First-principles data

| Formula | Space group | Case | Functional | Volume [Å³/atom] | experimental value |
|---|---|---|---|---|---|
| monoclinic Hg3Zn3Se4Te2 | Cm, no. 8 | -0.8% (100) biaxial strain | r2SCAN meta-GGA | 27.8 | - |
| tetragonal Sr2CuNiO3Se | P4/nmm, no. 129 | - | GGA-PBEsol | 14.8 | - |
| monoclinic CdAsP | C2, no. 5 | - | PET-OMAD-S (machine-learned potential) | 20.5 | - |
| tetragonal BaPbO2 | P4/mmm, no. 123 | - | r²SCAN+rVV10 | 19.2 | - |
| rhombohedral BaCdPCl | R3m, no. 160 | - | TM | 28.5 | - |
| Co2Pb3 | P-4c2 | - | GGA-PBEsol | 19.6 | - |
| GeSe | P63/mmc | +1.2% biaxial strain in the (10-10) plane | HISS | 22.8 | unstrained GeSe (Pnma): volume 22.91 Å³/atom (diffraction) |
| monoclinic Ag5SbS4 | C2/m, no. 12 | ε_[100] = +2%, uniaxial | GGA-PBEsol | 19.3 | unstrained Ag5SbS4 (Cmc21): volume 21.06 Å³/atom (diffraction) |